| Formula | Space group | System | Method | Volume per atom [Å³/atom] | experiment |
|---|---|---|---|---|---|
| Ge2N2O | Imm2, orthorhombic | - | GGA-PBEsol | 14 | Ge2N2O (Cmc21): volume = 13.68 Å³/atom (diffraction) |
| CGe2Si2 | R3m, rhombohedral | - | r2SCAN+rVV10 | 17 | - |
| Ba2Ta2O7 | C2/m, monoclinic | - | HSE03+SOC | 20 | - |
| BaScO3 | Pm-3m | - | vdW-DF-cx | 14 | - |
| LaPd4Zn | Cmmm | -1.5% biaxial strain in the (100) plane | TM | 18 | - |
| Cu2CdGeS2Se2 | Fmm2, orthorhombic | -3.6% biaxial strain in the (001) plane | LDA | 20 | - |
| Ca3Hg2P4 | C2/m | - | HSE | 22 | - |
| NaMgAs | P4/nmm | - | HSE | 23 | volume = 23.26 Å³/atom (diffraction) |